Calculated properties

Task: estimate the hybrid DFT (HSE06) result for CuAgF₆ in R3̄.
Answer: a 5.132 angstrom, c 13.57 angstrom, ρ_calc 4.594 g/cm³, avg. NN distance r_NN 1.899 angstrom, min. F–1NN distance 1.877 angstrom and maximum distance from F to its first-shell neighbors 2.049 angstrom

Task: estimate the DFT (r2SCAN) result for Ca₆La₃SrBa₂ in I4mm.
Answer: a 6.205 angstrom, c 28.70 angstrom, ρ_calc 3.065 g/cm³, avg. NN distance r_NN 3.839 angstrom, min. Ca–1NN distance 3.714 angstrom and maximum distance from Ca to its first-shell neighbors 4.560 angstrom

Task: estimate the hybrid DFT (HSE06) result for LiPF₆ in Fm3̄m.
Answer: a 7.312 angstrom, ρ_calc 2.581 g/cm³ and avg. NN distance r_NN 1.663 angstrom
In the lab, LiPF6 (R-3) shows a density of 2.84 g/cm³.

Q: What does DFT (r2SCAN) give for Pb₂ScLiO₆ in R3 (-0.8% uniaxial strain along [11-20])?
A: The a is 5.463 angstrom, the c is 14.61 angstrom, the ρ_calc is 7.459 g/cm³, the avg. NN distance r_NN is 2.079 angstrom, the min. Li–1NN distance is 2.071 angstrom and the maximum distance from Li to its first-shell neighbors is 2.374 angstrom.

Task: estimate the DFT (r2SCAN) result for NiAs-type TiSe (+1% biaxial strain in the (11-20) plane).
Answer: a 3.444 angstrom, c 6.814 angstrom, ρ_calc 6.077 g/cm³, avg. NN distance r_NN 2.608 angstrom, min. Ti–1NN distance 2.608 angstrom and maximum distance from Ti to its first-shell neighbors 2.618 angstrom
As measured, unstrained TiSe (hexagonal, P63/mmc) has a = 3.566, c = 6.233 Å.

Task: estimate the DFT (r2SCAN) result for TaNbWMo in I4/mmm (-1.5% biaxial strain in the (001) plane).
Answer: a 4.487 angstrom, c 13.07 angstrom, ρ_calc 13.97 g/cm³, avg. NN distance r_NN 2.770 angstrom, min. W–1NN distance 2.776 angstrom and maximum distance from W to its first-shell neighbors 2.786 angstrom
Experiment gives unstrained TaNbWMo (bcc, Im-3m) a density of 13.75 g/cm³ (as-cast, near-equiatomic).

Q: What does DFT (r2SCAN) give for SnSi₄Ge₂C in Pm (+1% biaxial strain in the (001) plane)?
A: The a is 6.273 angstrom, the length of lattice vector b is 3.818 angstrom, the c is 6.613 angstrom, the ρ_calc is 4.072 g/cm³, the avg. NN distance r_NN is 2.190 angstrom and the min. Si–1NN distance is 1.888 angstrom.

Task: estimate the hybrid DFT (HSE06) result for SnMnNa₂S₄ in I4̄ (+1% biaxial strain in the (001) plane).
Answer: a 6.438 angstrom, c 10.02 angstrom, ρ_calc 2.783 g/cm³, avg. NN distance r_NN 2.504 angstrom, min. Sn–1NN distance 2.399 angstrom and maximum distance from Sn to its first-shell neighbors 2.399 angstrom

Task: estimate the hybrid DFT (HSE06) result for Al₃In₄P₇ in R3m.
Answer: a 4.041 angstrom, c 69.44 angstrom, ρ_calc 3.841 g/cm³ and avg. NN distance r_NN 2.438 angstrom

Task: estimate the DFT (r2SCAN) result for Al2AsSb in P-4m2 (-2.4% biaxial strain in the (001) plane).
Answer: a 4.091 angstrom, c 6.067 angstrom, ρ_calc 4.098 g/cm³, avg. NN distance r_NN 2.514 angstrom, min. Sb–1NN distance 2.618 angstrom and maximum distance from Sb to its first-shell neighbors 2.618 angstrom

Task: estimate the DFT (r2SCAN) result for MgPb3S2Se2 in R-3m.
Answer: a 4.142 angstrom, c 41.52 angstrom, ρ_calc 7.008 g/cm³ and avg. NN distance r_NN 2.920 angstrom

Task: estimate the DFT (r2SCAN) result for Cu₂Rh₄Zr₅Hf in I4mm (+3% biaxial strain in the (110) plane).
Answer: a 4.633 angstrom, c 19.81 angstrom, ρ_calc 9.190 g/cm³, avg. NN distance r_NN 2.821 angstrom, min. Cu–1NN distance 2.792 angstrom and maximum distance from Cu to its first-shell neighbors 3.412 angstrom

Q: What does DFT (r2SCAN) give for fluorite ThO₂?
A: The a is 5.602 angstrom, the ρ_calc is 9.973 g/cm³, the avg. NN distance r_NN is 2.426 angstrom, the min. Th–1NN distance is 2.426 angstrom and the maximum distance from Th to its first-shell neighbors is 2.426 angstrom.
As measured, it has a = 5.59 Å (cubic) and a density of 9.991 g/cm³ (thorianite).

Task: estimate the DFT (r2SCAN) result for L12 AlPt₃.
Answer: a 3.889 angstrom, ρ_calc 17.28 g/cm³ and avg. NN distance r_NN 2.750 angstrom
When it is measured, a = 3.876 Å (Cu3Au type). When AlPt3 (phase not stated) is measured, the density is 17.453 g/cm³ (X-ray).

Q: What does DFT (r2SCAN) give for Ga₃PAs₂ in I4̄m2 (+1.2% biaxial strain in the (001) plane)?
A: The a is 4.005 angstrom, the c is 16.59 angstrom, the ρ_calc is 4.868 g/cm³, the avg. NN distance r_NN is 2.424 angstrom, the min. Ga–1NN distance is 2.398 angstrom and the maximum distance from Ga to its first-shell neighbors is 2.452 angstrom.

Q: What does DFT (r2SCAN) give for RhNaF₆ in R3̄ (remark: doubtful: two programs disagree under PBEsol)?
A: The a is 5.140 angstrom.
Experimentally, it has a = 5.24, c = 14.62 Å (powder XRD).

Task: estimate the DFT (r2SCAN) result for Tl₂PdF₆ in Fm3̄m.
Answer: a 8.546 angstrom, ρ_calc 6.697 g/cm³, avg. NN distance r_NN 2.165 angstrom, min. F–1NN distance 1.919 angstrom and maximum distance from F to its first-shell neighbors 1.919 angstrom

Q: What does hybrid DFT (HSE06) give for cubic ZnKF₃ (at 20 GPa)?
A: The a is 3.851 angstrom, the ρ_calc is 4.696 g/cm³, the avg. NN distance r_NN is 2.085 angstrom, the min. K–1NN distance is 2.723 angstrom, the maximum distance from K to its first-shell neighbors is 2.723 angstrom and the dilatation ΔV/V is -15.89 %.
In experiments on ZnKF3 (Pm-3m) at ambient pressure, a = 4.05 Å. In experiments on ZnKF3 (perovskite, Pm-3m) at ambient pressure, the density is 4.02 g/cm³.

Q: What does DFT (r2SCAN) give for TaAu5 in C2/m (+3% biaxial strain in the (001) plane)?
A: The a is 12.68 angstrom, the length of lattice vector b is 2.962 angstrom, the c is 5.937 angstrom, the ρ_calc is 18.00 g/cm³, the avg. NN distance r_NN is 2.863 angstrom and the min. Ta–1NN distance is 2.860 angstrom.

Task: estimate the DFT (r2SCAN) result for SnCu₂MgSe₄ in I4̄.
Answer: a 5.754 angstrom, c 11.60 angstrom, ρ_calc 5.068 g/cm³, avg. NN distance r_NN 2.458 angstrom and mean nearest-neighbour (NN) distance of copper for a coordination number of 4 2.423 angstrom
When SnCu2MgSe4 (tetragonal, I-42m) is measured, the density is 5.197 g/cm³ (X-ray density).

Task: estimate the r2SCAN+D3(BJ) result for SiSe₂F₅ in C2/m.
Answer: a 13.64 angstrom, length of lattice vector b 3.516 angstrom, c 5.240 angstrom, ρ_calc 3.728 g/cm³, avg. NN distance r_NN 1.842 angstrom and β (conventional cell) 95.01 °

Task: estimate the DFT (r2SCAN) result for Pb₄MgS₅ in Immm.
Answer: a 4.062 angstrom, length of lattice vector b 5.890 angstrom, c 20.88 angstrom, ρ_calc 6.738 g/cm³ and avg. NN distance r_NN 2.820 angstrom

Task: estimate the DFT (r2SCAN) result for In₄BSb₅ in Imm2 (-0.5% biaxial strain in the (001) plane).
Answer: a 4.404 angstrom, length of lattice vector b 22.21 angstrom, c 6.355 angstrom, ρ_calc 5.765 g/cm³, avg. NN distance r_NN 2.617 angstrom and min. In–1NN distance 2.789 angstrom

Q: What does DFT (r2SCAN) give for AgNi₄ in C2/m?
A: The a is 4.463 angstrom, the length of lattice vector b is 2.578 angstrom, the c is 10.51 angstrom, the ρ_calc is 9.509 g/cm³, the avg. NN distance r_NN is 2.464 angstrom and the mean nearest-neighbour (NN) distance of silver for a coordination number of 12 is 2.657 angstrom.